Calculated properties

According to PBEsol, SnGe [R-3m] (-4.5% biaxial strain in the (11-20) plane) has a density of states N(E) averaged over approximately E$_{F}$ ± 0.2 eV of 0.207 states/eV per atom, an average v$_{F}$ of 5.028 10⁵ m/s, an elastic strain energy of 32.62 meV atom⁻¹ and a mean in-plane stress σ$_{∥}$ (positive = tensile) of -3.868 GPa. According to PBEsol, CaZn3O4 [C2/m] (remark: doubtful) has a directional harmonic mean hole mass ⟨1/m$_{h}$*⟩⁻¹ of 0.836 m_e. According to SevenNet-l3i5 (machine-learned potential), MnFeCo3Ni3 [P-4m2] has an atomic volume of 11.0 Å3/atom. At the RPBE level, chalcopyrite BeGeP$_{2}$ (-3% [001] uniaxial strain) shows an elastic strain energy of 6.317 meV atom⁻¹ and a uniaxial stress (tension positive) of -3.602 GPa. According to PET-OMat-S (machine-learned potential), AuPt$_{3}$ [No. 221] has an enthalpy of formation of 0.05 eV atom⁻¹. At the PET-OMat-S+D3(BJ) (machine-learned potential) level, rhombohedral BaTiO3 [R3m] (+1.2% biaxial strain in the (0001) plane) shows an elastic strain energy of 3.418 meV atom⁻¹ and a mean in-plane stress σ$_{∥}$ (positive = tensile) of 3.353 GPa. According to PBEsol, NbInO$_{4}$ [No. 119] has a bulk modulus B$_{0}$ of 171 GPa. Experiment gives NbInO4 (P2/c) a bulk modulus of 179 GPa (powder, synchrotron X-ray diffraction under pressure). According to PBE, In4SbBi3 [I4mm] has a unit cell dimension a of 7.019 Å, a length of lattice vector c of 9.979 Å, a D$_{calc}$ of 8.161 g cm⁻³ and an average nearest-neighbour interatomic distance of 3.106 Å. According to PBE, In$_{2}$CO [No. 166] (uniaxially strained by -2.4% along [0001], zero transverse strain) has an average nearest-neighbour interatomic distance of 2.365 Å, a shortest O nearest-neighbour distance of 2.453 Å and a longest O–neighbour distance in the first coordination sphere of 2.453 Å. At the WC level, CuAgPt$_{2}$ [No. 225] shows a density of states N(E) averaged over approximately E$_{F}$ ± 0.2 eV of 0.999 states/eV per atom and an average v$_{F}$ of 3.015 10⁵ m/s. According to PBE, In$_{3}$Sc$_{4}$N$_{7}$ [No. 166] (43% unlike-species pairs, R$\bar{3}$m ordering) has an atomic volume of 12.2 Å3/atom. At the LAK level, pyrite-type RuO$_{2}$ (P = 3 GPa) shows an atomic volume of 9.7 Å3/atom. As measured, RuO2 (P42/mnm) at ambient pressure has a volume of 10.46 Å³/atom (diffraction). At the PBEsol level, RuPt [P-6m2] shows a density of states N(E) averaged over approximately E$_{F}$ ± 0.2 eV of 1.355 states/eV per atom and an average v$_{F}$ of 3.654 10⁵ m/s. At the PBEsol level, Cd2Zn2S3Se [P3m1] (remark: without LO-TO splitting) shows a highest-frequency Γ mode without LO–TO splitting of 331 cm⁻¹. According to r²SCAN, In$_{2}$TeP [No. 166] has a density of states N(E) averaged over approximately E$_{F}$ ± 0.2 eV of 0.203 states/eV per atom and an average v$_{F}$ of 11.82 10⁵ m/s. At the LDA level, MgBe$_{3}$ [No. 187] shows a density of states N(E) averaged over approximately E$_{F}$ ± 0.2 eV of 0.114 states/eV per atom. At the PBE level, In$_{2}$CdMg$_{2}$SiO$_{8}$ [No. 8] (under biaxial strain of +0.8% in the (001) plane) shows an elastic strain energy of 0.891 meV atom⁻¹ and a mean in-plane stress σ$_{∥}$ (positive = tensile) of 1.576 GPa. According to PBE, ZnSiO$_{3}$ [No. 155] (under biaxial strain of +1% in the (0001) plane) (remark: doubtful) has a directional harmonic mean hole mass ⟨1/m$_{h}$*⟩⁻¹ of 1.361 m_e. According to PBE, Au$_{3}$Cl$_{2}$Br [No. 71] has a D$_{calc}$ of 7.586 g cm⁻³, an average nearest-neighbour interatomic distance of 2.641 Å, a unit cell dimension a of 3.831 Å, a b lattice parameter of 7.676 Å, a length of lattice vector c of 11.04 Å and a mean Au-site bond distance (CN = 6) of 2.998 Å. According to LDA, SnGe$_{3}$S$_{2}$Se$_{2}$ [No. 6] ((001) biaxial strain, ε$_{∥}$ = +1.6%, ε$_{⊥}$ = 0) has a computed direct band gap of 0.968 eV. According to PBEsol, NiRuSi$_{4}$ [No. 166] (P = 8 GPa) has a density of states N(E) averaged over approximately E$_{F}$ ± 0.2 eV of 0.328 states/eV per atom. According to r²SCAN, NbTa$_{2}$VS$_{8}$ [No. 47] ((001) biaxial strain, ε$_{∥}$ = -3%, ε$_{⊥}$ = 0) has a density of states N(E) averaged over approximately E$_{F}$ ± 0.4 eV of 0.430 states/eV per atom, a spin polarization around the Fermi energy of 20.59 % and a largest single-site spin moment (m$_{max}$) of 1.414 μ_B. According to rigid-ion Morse (force field), GeSi3O8 [Immm] (+1.5% biaxial strain in the (010) plane) (remark: without LO-TO splitting) has a highest-frequency Γ mode without LO–TO splitting of 1010 cm⁻¹. According to r²SCAN, Pb2HfSnO6 [P4/mmm] (on the lattice of Pb2TiSnO6) (remark: doubtful) has a conduction-band effective mass of 0.28 m_e.